W5B21 (space group P63/m) by r²SCAN -> volume 8.5 Å³ per atom
B2 RhY (space group Pm-3m) by r²SCANh -> lattice constant a 3.413 Å [experiment: a = 3.41 Å (CsCl type, 298 K)]
rock salt HfC by vdW-DF3-opt2 -> isotropic shear modulus 188 GPa, isotropic Young's modulus 451 GPa, isotropic Poisson's ratio 0.199, elastic constant C11 539 GPa, elastic constant C12 105 GPa, elastic constant C13 105 GPa [experiment: shear modulus = 193 GPa (300 K), Young's modulus = 460 GPa, Poisson's ratio = 0.18 (cubic), C11 = 500 GPa (B1 NaCl, 298 K), C12 = 114 GPa (B1 NaCl, 298 K)]
C11b WSi2 by r²SCAN0 -> energy of formation -0.39 eV per atom [experiment: formation enthalpy = -22 kcal/mol (C11 tetragonal)]
Ni2SiO4 (space group Fd-3m) by PBE+U -> isotropic shear modulus 96.2 GPa, isotropic Young's modulus 248 GPa, isotropic Poisson's ratio 0.288, elastic constant C11 319 GPa, elastic constant C12 133 GPa, elastic constant C13 133 GPa [experiment: shear modulus = 106 GPa (spinel, single crystal, 298 K), C11 = 366 GPa (spinel, single crystal, 298 K), C12 = 155 GPa (spinel, single crystal, 298 K); Ni2SiO4 (olivine, Pnma): Poisson's ratio = 0.29 (single crystal, 298 K, Hill average of single-crystal constants, Brillouin scattering)]
Ca12Al14O33 (space group I-4) by vdW-DF-cx -> lattice constant a 12.024 Å, lattice constant c 11.925 Å
Ga4Mn (space group Im-3m) by r²SCAN -> longitudinal speed of sound 5.23 km/s, transverse speed of sound 3.21 km/s, Debye temperature 407 K [experiment: Debye temperature = 389 K (cubic PtHg4 type, calorimetric, relaxation calorimetry)]
beta-MoAg2O4 by r²SCAN+D4 -> lattice constant a 9.257 Å [experiment: a = 9.26 Å (spinel)]
Cu2Y (space group Imma) by vdW-DF2 -> lattice constant a 4.350 Å, lattice constant b 7.266 Å, lattice constant c 7.531 Å [experiment: a = 4.308, b = 6.891, c = 7.303 Å (diffraction, on the paper's own axes)]
andradite (Fe2Ca3Si3O12) by r²SCAN+D3 -> elastic constant C33 289 GPa, elastic constant C44 83.0 GPa, elastic constant C66 83.0 GPa [experiment: C44 = 85 GPa (andradite, garnet, single crystal, 298 K, 96 mol% andradite)]
Bi2Ge3O9 (space group P63/m) by HSE06+D3, on the crystal relaxed again in that -> elastic constant C33 81.1 GPa, elastic constant C44 31.5 GPa, elastic constant C66 48.8 GPa
Mg10Si3O18H4 (space group Pnn2) by r²SCAN -> elastic constant C44 94.3 GPa, elastic constant C66 94.3 GPa
chalcopyrite CdSiAs2 by r²SCANh -> theoretical least direct gap 1.61 eV [experiment: band gap = 1.6 eV (chalcopyrite, 298 K)]
defect chalcopyrite In2ZnTe4 by B3LYP -> lattice constant a 6.357 Å, lattice constant c 12.782 Å [experiment: a = 6.11, c = 12.2 Å (defect chalcopyrite, 298 K)]
Ba4Ge3S9Cl2 (space group P63) by revPBE -> lattice constant a 10.176 Å, lattice constant c 12.404 Å [experiment: a = 9.82, c = 12.054 Å (293 K, diffraction)]
AlNb2C MAX phase by HSEsol -> lattice constant a 3.091 Å, lattice constant c 13.755 Å [experiment: a = 3.107, c = 13.888 Å (polycrystal, aluminium-poor samples)]
EuF2 (space group Fm-3m) by rev-vdW-DF2 -> energy of formation -3.89 eV per atom [experiment: formation enthalpy = -1188 kJ/mol (298 K, Knudsen effusion with gas dissociation energy)]
3R-CrCuO2 by r²SCAN -> elastic constant C66 77.1 GPa
Be4B (space group P4/nmm) by PBE+D3 -> elastic constant C33 339 GPa, elastic constant C44 191 GPa, elastic constant C66 116 GPa
alpha-GeTe by GGA-PBEsol -> volume 26.2 Å³ per atom [experiment: GeTe (Fm-3m): volume = 27.16 Å³/atom (diffraction)]
KSi2P3 (space group C2/c) by r²SCAN-L -> energy of formation -0.41 eV per atom
B33 HfPt (space group Cmcm) by r²SCAN -> energy of formation -1.22 eV per atom [experiment: formation enthalpy = -1.171 eV/atom (experimental value quoted from Gachon et al.)]
RbFeMo2O8 (space group P-3m1) by BEEF-vdW (remark: in its own antiferromagnetic order) -> net moment 0.00 μB per atom
CsSmGeSe4 (space group P212121), on the r2SCAN+rVV10 structure by B3LYP (remark: 4f levels left out) -> theoretical band gap 2.94 eV [experiment: band gap = 2.2 eV (orthorhombic)]